First-principles data

NiAs-type MgSe in P63/mmc
functional: PBE
V/N: 21 Å3/atom

KO₃Cl phase II in R3m
functional: PBEsol
remark: without LO-TO splitting
ω_max(Γ): 899 cm^-1
observed: KO3Cl (P21/m): highest zone-centre phonon = 982 cm⁻¹ (Raman)

delafossite copper indium oxide in R3̄m, under 6 GPa pressure
functional: HSEsol
computed energy gap: 1.9 eV

ScYN₂ in R3m
functional: PBE
remark: doubtful
harmonic average of the effective mass of holes over crystal directions: 1.615 m0

WSiAs in P4/nmm
functional: PBE
DOS within ~0.2 eV of EF: 0.522 states/eV per atom

GaAl₂P₂Sb in P3m1, uniaxial strain ε = +3% along [0001]
functional: PET-OMat-S (machine-learned potential)
V/N: 24 Å3/atom

calcium carbide-I in I4/mmm, uniaxial strain ε = +1% along [110]
functional: r²SCAN
V/N: 16 Å3/atom
observed: unstrained CaC2 (P-1): volume = 16.32 Å³/atom (diffraction)

fcc gold, ε_biax = -1.5% in the (110) plane
functional: r²SCAN
remark: doubtful
ΔE vs. the undeformed cell: -1.377 meV atom⁻¹

α-Ti in P63/mmc
functional: PBEsol
bulk modulus B0: 119 GPa
observed: bulk modulus = 110 GPa (hcp)

L21 ZrCu₂Al
functional: r²SCAN
ΔHf: -0.4 eV atom⁻¹

B20 CoSi in P213, at 3 GPa
functional: PET-OMAD-S (machine-learned potential)
bulk modulus B0: 240 GPa
observed: CoSi (P213) at ambient pressure: bulk modulus = 207 GPa

Ba2N in R-3m
functional: SevenNet-l3i5 (machine-learned potential)
remark: without LO-TO splitting
ω_max(Γ): 203 cm^-1